Simulation summary

Task: estimate the PBE result for rocksalt yttrium monosulfide (#225) (remark: without LO-TO splitting).
Answer: highest zone-center phonon frequency 282 cm-1

Task: estimate the PBEsol result for rock-salt SnTe (Fm-3m) (remark: doubtful; without LO-TO splitting).
Answer: highest zone-center phonon frequency 27 cm-1
In the lab, it shows a zone-centre TO phonon of 3.2 meV (rock salt, 4 K).

Task: estimate the RPBE result for tetragonal PdO (P42/mmc) (remark: without LO-TO splitting).
Answer: highest zone-center phonon frequency 544 cm-1
Experimentally, it has a highest zone-centre phonon of 651 cm⁻¹ (B1g, highest of Raman-active modes only, Raman scattering).

Q: What does PBEsol give for InAl2N3 (#119) ((001)-plane biaxial strain: -1.5%) (remark: without LO-TO splitting)?
A: The highest zone-center phonon frequency is 738 cm-1.

Q: What does PBEsol give for BeCdZnTe3 (#156) (remark: without LO-TO splitting)?
A: The highest zone-center phonon frequency is 465 cm-1.

Task: estimate the LDA result for NaYSe2 (#166) (remark: without LO-TO splitting).
Answer: highest zone-center phonon frequency 221 cm-1

Q: What does PBEsol give for sodium iodide (#225) (P = 2 GPa) (remark: without LO-TO splitting)?
A: The highest zone-center phonon frequency is 152 cm-1.
Experimentally, NaI (Fm-3m) has a highest zone-centre phonon of 115 cm⁻¹ (film, far-infrared transmission).

Q: What does MACE-MPA-0 (machine-learned potential) give for NaS4I (#141) (remark: without LO-TO splitting)?
A: The highest zone-center phonon frequency is 600 cm-1.

Task: estimate the GFN1-xTB (tight binding) result for Ti3NbN4 (#221) (remark: without LO-TO splitting).
Answer: highest zone-center phonon frequency 496 cm-1

Q: What does PBEsol give for InAuAgSn (#156) (remark: without LO-TO splitting)?
A: The highest zone-center phonon frequency is 171 cm-1.

Task: estimate the PET-OMAD-S (machine-learned potential) result for L21 ScNi2Ga (remark: without LO-TO splitting).
Answer: highest zone-center phonon frequency 274 cm-1

Q: What does vdW-DF-cx give for delafossite copper gallium oxide (P = 2.5 GPa) (remark: without LO-TO splitting)?
A: The highest zone-center phonon frequency is 707 cm-1.
As measured, CuGaO2 (rhombohedral delafossite, R-3m) at ambient pressure has a highest zone-centre phonon of 729 cm⁻¹ (Raman spectroscopy).